DFT results

We ran HSE06 hybrid DFT on MoAl<sub>4</sub> (I4/m) (on the lattice of CoAl4) and found that its calculated band gap is 0.00 eV.

When Li<sub>2</sub>MgCdN<sub>2</sub> (R3m) is calculated with r2SCANh, the calculated band gap is 1.47 eV.

When InGa3N4 (P-43m) (+1% uniaxial strain along [110]) is calculated with HSE06 hybrid DFT, the calculated band gap is 2.09 eV. Measurements on In0.25Ga0.75N (alloy, wurtzite, P63mc) find a band gap of 2.71 eV (film, spectroscopic ellipsometry).

When Cs<sub>3</sub>Nb<sub>2</sub>BiO<sub>9</sub> (P-3m1) is calculated with HSE06 hybrid DFT, the calculated band gap is 1.70 eV.